SmScO3 (samarium scandate) (space group Pnma)
functional: optB88-vdW
unit cell dimension a: 5.795 Å
lattice constant b: 7.981 Å
unit-cell edge length c: 5.529 Å
observed: a = 5.762, b = 7.967, c = 5.534 Å (diffraction, on the paper's own axes)

CeVO4 (space group I41/amd)
functional: HSEsol
unit cell dimension a: 7.334 Å
unit-cell edge length c: 6.427 Å
observed: a = 7.399, c = 6.496 Å (300 K, powder XRD)

chalcopyrite CuAlSe2 (space group I-42d)
functional: PBEsol
unit cell dimension a: 5.561 Å
unit-cell edge length c: 11.029 Å
observed: a = 5.61, c = 10.92 Å (chalcopyrite, 298 K)

Ba2NiWO6 (space group Fm-3m)
functional: optB86b-vdW
unit cell dimension a: 8.062 Å
observed: a = 8.075 Å (polycrystal, powder X-ray diffraction)

OsGe2 (osmium digermanide) (space group C2/m)
functional: HSE06
unit cell dimension a: 8.998 Å
lattice constant b: 3.073 Å
unit-cell edge length c: 7.694 Å
lattice parameter β: 119.13 °

Hg3Se2Br2 (space group C2/m)
functional: optB88-vdW
unit cell dimension a: 17.748 Å
lattice constant b: 9.407 Å
unit-cell edge length c: 10.026 Å
lattice parameter β: 90.58 °
observed: a = 17.529, b = 9.408, c = 9.775 Å (on the paper's own axes)

CaB3O3(OH)5·4H2O (space group P21/c)
functional: PBEsol
unit cell dimension a: 8.156 Å
lattice constant b: 11.949 Å
unit-cell edge length c: 10.465 Å
lattice parameter β: 114.14 °

monoclinic violet tungsten oxide
functional: r2SCAN+rVV10
unit cell dimension a: 14.020 Å
lattice constant b: 3.780 Å
unit-cell edge length c: 17.688 Å
lattice parameter β: 110.65 °
observed: a = 18.318, b = 3.783, c = 14.028 Å (diffraction structure refinement, on the paper's own axes)